We ran HSE06 on orthorhombic cobalt carbide (Co2C) (Pnnm) ((001) in-plane biaxial strain of -2.25%, no out-of-plane cell relaxation) and found that its computed energy band gap is 0.00 eV. We ran DD-r2SCANH on Mg5ZnO6 (P-4m2) (at 3 GPa) and found that its computed energy band gap is 5.96 eV. We ran PBEsol on tetragonal intermetallic Er4Au3Li (P4/mmm) (remark: not the ground state) and found that its computed energy band gap is 0.00 eV. In the lab, unstrained CrCo2Al (L2_1, Fm-3m) shows a band gap of 0 eV (metallic, no gap). When full-Heusler CrCo2Al ((001) in-plane biaxial strain of +2%, no out-of-plane cell relaxation) is calculated with HSE06, the computed energy band gap is 0.00 eV. When hexagonal SnMgSeTe (P6_3mc) is calculated with RS-DDH, the computed energy band gap is 1.31 eV. When monoclinic CdMg3S2Te2 (Pm) (-1.5% isotropic strain within the (001) plane) is calculated with rVV10, the computed energy band gap is 0.75 eV. In the lab, unstrained MgBr2 (P-3m1) shows a band gap of 8.2 eV. When hexagonal magnesium bromide (MgBr2) (P6_3mc) (fixed MgCl2 cell) is calculated with LDA, the computed energy band gap is 4.53 eV. We ran PBEsol on tetragonal Ga5P2As2Sb (I-4m2) (fixed In5P2As2Sb cell) and found that its computed energy band gap is 0.00 eV. We ran LDA on orthorhombic Ge2N2O (Cmc2_1) and found that its computed energy band gap is 2.83 eV. Experimentally, unstrained SrO (Fm-3m) has a band gap of 5.7 eV. When tetragonal strontium oxide (SrO) (P4_2/mnm) (fixed BaO cell) is calculated with HSE06, the computed energy band gap is 3.27 eV. We ran DD-RSH-CAM on monoclinic indium hafnium oxide (In4HfO8) (C2/m) and found that its computed energy band gap is 4.55 eV. We ran r2SCANh on InAl3N4 (Pm) and found that its computed energy band gap is 3.32 eV. When unstrained MoTe2 (2H, P63/mmc) is measured, the band gap is 0.88 eV (300 K, infrared measurement at ambient conditions). We ran HSE12s on 2H-MoTe2 (P63/mmc) (+2.25% uniaxial strain along [1-100]) and found that its computed energy band gap is 0.96 eV. We ran HSE06 on monoclinic lead tin zinc sulfide (PbSn2ZnS4) (Cm) and found that its computed energy band gap is 1.61 eV. When InAl5P6 (P3m1) is calculated with HSE06, the computed energy band gap is 2.09 eV. When tetragonal lithium thallium gallium telluride (Li2TlGaTe4) (I-4) (-2% [001] uniaxial strain) is calculated with HSE06, the computed energy band gap is 1.65 eV. When cubic BaCaNiSbO6 (F-43m) is calculated with BLYP, the computed energy band gap is 0.00 eV. When triclinic NiO2F2 (P-1) is calculated with GW (G0W0 from r2SCAN), the computed energy band gap is 2.23 eV. When half-Heusler MgAuSn is calculated with HISS, the computed energy band gap is 0.00 eV. When tetragonal intermetallic LaY2Sn (P4mm) is calculated with PBEsol, the computed energy band gap is 0.00 eV. When tetragonal yttrium zirconium telluride (YZrTe) (P4/nmm) (fixed ScZrTe cell) is calculated with PBEsol, the computed energy band gap is 0.00 eV. When tetragonal InGa3P2Sb2 (P-4m2) (-2% isotropic strain within the (001) plane) is calculated with HSE06, the computed energy band gap is 0.78 eV. When monoclinic calcium magnesium gallium nitride (CaMg2Ga2N4) (Cm) is calculated with GW (G0W0 from r2SCAN), the computed energy band gap is 2.98 eV. We ran HSE06 on monoclinic BeCd4Se2Te3 (Cm) and found that its computed energy band gap is 1.49 eV. We ran HISS on orthorhombic titanium zirconium germanide (TiZrGe) (Pmm2) and found that its computed energy band gap is 0.00 eV. When cubic intermetallic MgNbIrNi (F-43m) is calculated with LDA, the computed energy band gap is 0.00 eV. We ran r2SCAN on Hf4InAl (P-6m2) (on the lattice of Sc4InAl) and found that its computed energy band gap is 0.00 eV. When RbF2 (I4/mmm) (on the lattice of CsF2) is calculated with HSE06, the computed energy band gap is 0.00 eV. We ran DD-PBE0+SOC on BaSe2Te (Cc) and found that its computed energy band gap is 2.11 eV. When monoclinic Sr4Sn4As3P (Cm) is calculated with r2SCAN, the computed energy band gap is 0.00 eV. When rhombohedral lithium hafnium chloride (Li2HfCl6) (R-3) (-2% [11-20] uniaxial strain) is calculated with r2SCAN+D3(BJ), the computed energy band gap is 4.54 eV. When tetragonal intermetallic Y3Au2In (P4/mmm) (-1% isotropic strain within the (100) plane) is calculated with HSE06, the computed energy band gap is 0.00 eV.